compound	space group	system	experiment	method	result
V14GaBi	#196	-	-	DFT (PBEsol)	net magnetization 0.0 μB/atom
NiPd3	#139	-	-	DFT (PBE)	formation energy per atom 0.0 eV/atom
K2TiP2	#72	-	-	DFT (PBE)	net magnetization 0.0 μB/atom
V4WO13	#25	-	-	DFT (PBEsol)	ρ 4.32 g/cm3
ZrReOs	#63	-	-	r2SCAN meta-GGA	net magnetization 0.0 μB/atom
Mg3Au2Hg	P4/mmm	-	-	r2SCAN meta-GGA	bulk modulus B 76 GPa
LiMgAuSn	#216	spin polarization neglected	-	r2SCAN meta-GGA	ρ 7.92 g/cm3; atomisation energy per atom 2.91 eV/atom; DOS at EF 0.13 per eV per atom
Ba2NbO3N	#63	-	-	r2SCAN meta-GGA	theoretical smallest direct gap 0.98 eV
SrLaVO4	#107	-	-	r2SCAN meta-GGA	volume per atom 13 Å³ per atom
PdSeS	#2	-	PdSeS (alloy, Pbca): band gap 0.65 eV	HSE06 hybrid DFT	theoretical smallest direct gap 1.36 eV
YGe3	#65	-	-	r2SCAN meta-GGA	net magnetization 0.0 μB/atom
ThFeCoAs2	P4/nmm	-	-	r2SCAN meta-GGA	net magnetization 0.0 μB/atom